Compound; Space group; System; experiment; Theory; Volume [Å³ per atom]
trigonal InB2As3; P3m1, trigonal; -; -; LDA; 17.1
rhombohedral ordered Mg0.5Cd0.5Ge0.5Si0.5O3; R3, rhombohedral; +1.5% biaxial strain in the (0001) plane; -; PBEsol; 10.3
monoclinic Sn6TeS2Se3; Cm, monoclinic; -; -; PBEsol; 27.9
LiNbO2; P63/mmc; -2.4% uniaxial strain along [0001]; unstrained LiNbO2 (P63/mmc): volume 9.66 Å³/atom (diffraction); CHGNet 0.3.0 (machine-learned potential); 9.8
C40 molybdenum disilicide; -; -; MoSi2 (I4/mmm): volume 13.42 Å³/atom (diffraction); LDA; 13.0
rhombohedral Bi7Sb; R3m, rhombohedral; +2% uniaxial strain along [0001]; -; PBE; 36.9
tetragonal AlIn5N6; P-4m2, tetragonal; +1.5% biaxial strain in the (001) plane; -; PBEsol; 14.6
orthorhombic PdTiSi2; Pmc21, orthorhombic; -; -; r²SCAN; 14.8
B1 silicon carbide; -; +2% biaxial strain in the (001) plane; unstrained SiC (R3m): volume 10.33 Å³/atom (diffraction); PET-OMat-S (machine-learned potential); 8.6
monoclinic Ni2Ti2ZrSi3; Pm, monoclinic; -; -; LAK; 15.0
tetragonal ordered Hf0.75Zr0.25O2; P-42m, tetragonal; -; -; r²SCAN; 11.1
CdBa2Ca2Pd3O8; P4/mmm; -; -; PBEsol; 15.7
hexagonal Pt2SrPbO6; P-6m2, hexagonal; -; -; r²SCAN; 14.2
Ge2BiSb3Te8; Pm; +1% biaxial strain in the (001) plane; -; rev-vdW-DF2; 31.9
TaNbAsP; Imm2; +2% biaxial strain in the (001) plane; -; PET-MAD-S 1.6 (machine-learned potential); 17.0
Sr2OI2; Ibam; -; volume 31.09 Å³/atom (173 K, diffraction); MACE-MPA-0 (machine-learned potential); 32.9